First-principles data

DFT-PBEsol run on Zr₂Ga (I4/mcm, no. 140) finished: E_f = -0.5 eV per atom [measured: formation enthalpy -0.5535 eV/atom (powder, high-temperature direct synthesis calorimetry)]
PET-OMat-S (machine-learned potential) run on TaSnSe4 (P2/m) (remark: doubtful: it includes the strain energy of another functional's geometry) finished: E_f = -0.5 eV per atom
MACE-MPA-0 (machine-learned potential) run on GaAl₂PAs₂ (I4̄m2, no. 119) finished: E_f = -0.5 eV per atom
DFT-r2SCAN run on Ga4AlP4As (Cm) finished: E_f = -0.5 eV per atom
rVV10 run on ordered W₀.₅Mo₀.₅S₂ (Pmma, no. 51), nanosheet, 1-layer (remark: doubtful: it includes the strain energy of another functional's geometry) finished: E_f = -0.8 eV per atom
DFT-r2SCAN run on Cs4BiNbBr12 (R-3m) finished: E_f = -1.6 eV per atom
DFT-r2SCAN run on ordered Sn₀.₅Si₁.₅GeC (R3m, no. 160) (remark: doubtful: it includes the strain energy of another functional's geometry) finished: E_f = 0.4 eV per atom
DFT-PBE run on YInSi₂O₇ (C2, no. 5) finished: E_f = -2.7 eV per atom
SevenNet-0 (machine-learned potential) run on ilmenite NaBiO₃ (R3̄, no. 148) finished: E_f = -1.2 eV per atom
DFT-r2SCAN run on rock salt HfC (Fm3̄m, no. 225) (remark: doubtful: it includes the strain energy of another functional's geometry) finished: E_f = -1.2 eV per atom [measured: formation enthalpy -225.9 kJ/mol, or -1.171 eV/atom (cubic, 298 K)]
PBE+D3(BJ) run on MgSn₂O₃ (Cmc2₁, no. 36) finished: E_f = -1.7 eV per atom
DFT-PBE run on rutile GeO2 (P42/mnm) (remark: doubtful: it includes the strain energy of another functional's geometry) finished: E_f = -1.6 eV per atom [measured: formation enthalpy -580.1 kJ/mol, or -2.004 eV/atom (298.15 K)]